First-principles data

BeZnSeTe in Pmm2 | HSE06 | lattice parameter along the a axis: 3.971 Å | length of lattice vector b: 4.006 Å | c-axis lattice parameter: 5.707 Å
α-Zn3V2O8 | HSE06 | lattice parameter along the a axis: 6.102 Å | length of lattice vector b: 11.55 Å | c-axis lattice parameter: 8.255 Å; vs experiment: a = 6.088, b = 11.489, c = 8.28 Å (single crystal, single-crystal X-ray diffraction, on the paper's own axes)